Calculations on the (010) surface plane of orthorhombic Al2GaAs2Sb (Imm2) (12.4-Å-thick slab) with r2SCAN+D3(BJ)-ATM yield a surface energy of 1.0 J m⁻². With hybrid DFT (HSE06), we obtain for monoclinic Ni8PtFe3 (P2/m) an average DOS within approximately ±0.4 eV of the Fermi level of 0.264 states/eV per atom, a spin polarisation in the vicinity of the Fermi level of -28.48 % and a maximum local spin moment of 3.566 μ_B. With DFT (r2SCAN), we obtain for La substituting for Sr in Cs2SrMgBr6 (Fm-3m) (14.3% La) a net spin magnetic moment per cell of 1 μ_B and a maximum local spin moment of 0.474 μ_B. With DFT-PBEsol, we obtain for B2 Mo0.5W0.5 an average DOS within approximately ±0.4 eV of the Fermi level of 0.546 states/eV per atom, a polycrystalline shear modulus in the Voigt-Reuss-Hill approximation of 141.8 GPa, a VRH Young's modulus of 367.8 GPa, a mixing energy relative to Mo and W in the Im-3m structure of -9.562 meV per atom, a polycrystalline Poisson's ratio ν (Hill average) of 0.297 and a polycrystalline longitudinal elastic wave velocity vl of 5.726 km/s. With DFT (r2SCAN), we obtain for a Hg atom occupying a Ga lattice site (HgGa) (site 1 of 3) in monoclinic ordered In0.25Ga0.75As (Pm) (1 in every 12 substituted) a substitution energy E_sub of 1.6 eV. With DFT-PBEsol, we obtain for a Pd atom occupying a Pt lattice site (PdPt) (site 2 of 4) in tetragonal ZnPt9Hf2 (P4/mmm) (1 in every 18 substituted) an average DOS within approximately ±0.4 eV of the Fermi level of 0.507 states/eV per atom. Calculations on monoclinic AuAgRh2P4O16 (C2/m) with DFT-PBEsol yield an average DOS within approximately ±0.4 eV of the Fermi level of 0.475 states/eV per atom and a maximum local spin moment of 0.027 μ_B. With SCAN, we obtain for a neutral Sc vacancy in Sc4AlN5 (I4/m) (30-atom cell) (remark: doubtful: the moment doesn't fit the electron count, so bands are partly filled on this k-mesh) a computed largest energy gap near the Fermi level of 0.909 eV and a computed E_gap (HOMO-LUMO) of 0.000 eV. Calculations on trigonal potassium bismuth sulfide (P-3m1) with DFT-PBEsol yield a cell volume per atom of 27 A^3/atom. Experiment gives KBiS2 (R-3m) a volume of 27.18 Å³/atom (293 K, diffraction). With DFT (r2SCAN), we obtain for K substituting for Ba in cubic BaFeO3 (Pm-3m) (1 in 8) an average DOS within approximately ±0.4 eV of the Fermi level of 0.186 states/eV per atom, a net spin magnetic moment per cell of 30.98 μ_B and a maximum local spin moment of 3.295 μ_B. With DFT-PBEsol, we obtain for a (100) film of VRhAs (about 12 Å thick, with P for the outermost As) a total magnetic moment per atom of 0.1 μ_B/atom. With optB88-vdW, we obtain for the (010) surface plane of orthorhombic Sn2In3Mg (Cmmm) (21.4-Å-thick slab) a workfunction of 4.2 eV.